Computed values

Within LDA, InCl (space group Cmcm) (-0.75% biaxial strain in the (001) plane) is found to have a mean atomic volume of 25.4 Å³ per atom. When unstrained InCl (P213) is measured, the volume is 29.56 Å³/atom (diffraction). Hf3TiCN3 (space group Pm-3m) was studied in r2SCAN, where its E<sub>f</sub> equals -1.72 eV atom⁻¹. Within AM05, orthorhombic Ba<sub>2</sub>SnO<sub>4</sub> (space group Fddd) is found to have a mean atomic volume of 20.4 Å³ per atom. When Ba2SnO4 (I4/mmm) is measured, the volume is 16.17 Å³/atom (diffraction). orthorhombic ScIn<sub>2</sub>AlN<sub>4</sub> (space group Cmmm) (under 4.5 GPa pressure) was studied in PBEsol, where its theoretical band gap E<sub>g</sub> equals 1.20 eV. cubic La<sub>6</sub>AlInC<sub>2</sub> (space group Fm-3m) was studied in HSE06 (remark: doubtful: the cell and its end members may not have kept one structure), where its energy relative to the composition-weighted average of La<sub>3</sub>AlC and La<sub>3</sub>InC in their Pm-3m forms equals 0.557 meV/atom. Be3CdTe4 (space group P-43m) was studied in PBEsol, where its lowest optical-branch frequency at the BZ center (negative for an imaginary mode) equals 62.21 cm^-1, its average κ<sub>L</sub> at 300 K equals 11.77 W/m-K and its average lattice thermal conductivity of the isotopically pure crystal at 300 K equals 12.50 W/m-K. Within LAK, trigonal Li<sub>2</sub>GaO<sub>2</sub>F (space group P-3m1) is found to have a mean atomic volume of 8.7 Å³ per atom. orthorhombic PdNi<sub>2</sub>AgIn<sub>2</sub> (space group Cmmm) was studied in rMS-RPBEl, where its DOS near E<sub>F</sub> (about ±0.2 eV) equals 0.625 states/eV per atom. tetragonal CdPb<sub>4</sub>Te<sub>5</sub> (space group I4/mmm) was studied in revTPSS (remark: doubtful: it includes the strain energy of another functional's geometry), where its E<sub>f</sub> equals -0.35 eV atom⁻¹. tetragonal Mg<sub>4</sub>CuAl (space group I422) was studied in HSE06, where its mean atomic volume equals 19.7 Å³ per atom. Within AM05, hexagonal AuCu<sub>5</sub> (space group P-62m) is found to have a DOS near E<sub>F</sub> (about ±0.2 eV) of 0.323 states/eV per atom. Within MACE-MPA-0 (machine-learned potential), tetragonal Co<sub>4</sub>Pd<sub>5</sub> (space group I4/mmm) (remark: without LO-TO splitting) is found to have a highest phonon wavenumber at q = 0 (without LO–TO splitting) of 204 cm^-1. the cesium silver iridium chloride Cs2AgIrCl6 (space group Fm-3m, #225) was studied in MACE-MPA-0 (machine-learned potential), where its longitudinal sound velocity v<sub>l</sub> (polycrystalline) equals 2.895 km/s, its transverse sound velocity v<sub>t</sub> of the polycrystalline aggregate equals 1.634 km/s and its θ<sub>D</sub> from elastic constants equals 177.2 K. Within r2SCAN, tetragonal CaIn<sub>2</sub>Se<sub>4</sub> (space group I422) is found to have a lattice parameter a of 7.657 Å, a cell parameter along the c axis of 6.685 Å, a crystallographic density D<sub>x</sub> of 4.963 g/cc and a mean nearest-neighbor separation of 2.699 Å. Within r2SCAN, monoclinic Ta<sub>3</sub>Nb<sub>3</sub>As<sub>3</sub>Sb<sub>2</sub>P (space group C2) (under 2 GPa pressure) is found to have a lattice parameter a of 4.977 Å, a b lattice parameter of 11.82 Å, a cell parameter along the c axis of 7.829 Å, a crystallographic density D<sub>x</sub> of 10.02 g/cc, a mean nearest-neighbor separation of 2.603 Å and a distance from niobium to the closest atom in its first coordination shell of 2.588 Å. Rb2LiBi (space group Cmcm) (-2% biaxial strain in the (001) plane) was studied in PBEsol, where its mean atomic volume equals 39.1 Å³ per atom. tetragonal Al<sub>4</sub>GaNAs<sub>4</sub> (space group I-4) was studied in PET-OMAD-S (machine-learned potential), where its E<sub>f</sub> equals -0.52 eV atom⁻¹. Within r2SCAN, tetragonal Ni<sub>2</sub>CuAl (space group I4/mmm) (-1% biaxial strain parallel to (001)) is found to have a lowest optical-branch frequency at the BZ center (negative for an imaginary mode) of 201.2 cm^-1. Within r2SCAN, zinc-blende InP (space group F-43m) (-0.75% biaxial strain parallel to (110)) is found to have a strain energy E<sub>s</sub> of 1.259 meV/atom and an avg. in-plane stress (+ = tension) of -1.028 GPa. Within r2SCAN, trigonal Si<sub>6</sub>GeC<sub>5</sub> (space group P31m) (shear strain of +3% between the [1-100] and [0001] directions) (remark: without LO-TO splitting) is found to have a highest phonon wavenumber at q = 0 (without LO–TO splitting) of 817 cm^-1. Within PET-OMAD-S (machine-learned potential), orthorhombic Ti<sub>3</sub>TaNb<sub>2</sub>Mo<sub>3</sub>Al<sub>3</sub> (space group Cmm2) is found to have a mean atomic volume of 16.1 Å³ per atom. Within N12, cubic LiNbOsPb (space group F-43m) is found to have a lowest optical-branch frequency at the BZ center (negative for an imaginary mode) of 155.5 cm^-1 and a linear birefringence (e-ray index minus o-ray index) of 0.000. tetragonal ScIn<sub>4</sub>N<sub>5</sub> (space group I4/m) was studied in PET-MAD-S 1.6 (machine-learned potential), where its lowest optical-branch frequency at the BZ center (negative for an imaginary mode) equals 139.9 cm^-1. tetragonal Zn<sub>2</sub>AsI (space group I-42d) was studied in r²SCAN+D3(BJ), where its orientationally averaged electronic relative permittivity ε<sub>r</sub>,∞ equals 7.013 and its zero-frequency electronic refractive index (directional average) equals 2.648. Within PBEsol, rhombohedral CsScSe<sub>2</sub> (space group R-3m) is found to have a theoretical band gap E<sub>g</sub> of 1.16 eV. Within r²SCAN+D3(BJ)-ATM, rhombohedral Hf<sub>3</sub>BN (space group R3m) is found to have an E<sub>f</sub> of -1.02 eV atom⁻¹. Within LDA+U, rhombohedral Mg<sub>4</sub>ZnS<sub>3</sub>Se<sub>2</sub> (space group R3m) (-1% biaxial strain parallel to (0001)) is found to have a theoretical direct gap E<sub>g</sub>,dir of 2.448 eV. Within HSE06, tetragonal Cu<sub>2</sub>CdGeSe<sub>4</sub> is found to have a theoretical direct gap E<sub>g</sub>,dir of 0.873 eV. In the lab, it shows a band gap of 1.29 eV (α, stannite type). Within rVV10, monoclinic Tl<sub>3</sub>TeBr (space group C2/m) is found to have a hole eff. mass (directional harmonic avg.) of 0.478 mₑ, a Hill-averaged shear modulus G<sub>H</sub> of 4.51 GPa, a VRH-averaged elastic modulus E of 12.64 GPa, a Voigt-Reuss-Hill Poisson ratio ν<sub>VRH</sub> of 0.403 and a longitudinal sound velocity v<sub>l</sub> (polycrystalline) of 1.936 km/s. orthorhombic Ba<sub>3</sub>CaIr<sub>2</sub>Ag<sub>2</sub>N<sub>2</sub> (space group Fmmm) was studied in r2SCAN, where its Ca–neighbour distance averaged over the 2 closest atoms equals 2.655 Å. Within SCAN, rhombohedral Ir<sub>3</sub>RhP<sub>4</sub>S<sub>4</sub> (space group R3) (remark: doubtful: it includes the strain energy of another functional's geometry) is found to have an energy relative to the composition-weighted average of IrPS and RhPS in their P213 forms of -0.623 meV/atom. Within r2SCAN, tetragonal NaPVO<sub>4</sub> (space group I-4) (remark: doubtful: the run may have ended in a false, metastable or unconverged electronic or spin state) is found to have a lowest optical-branch frequency at the BZ center (negative for an imaginary mode) of -1210 cm^-1.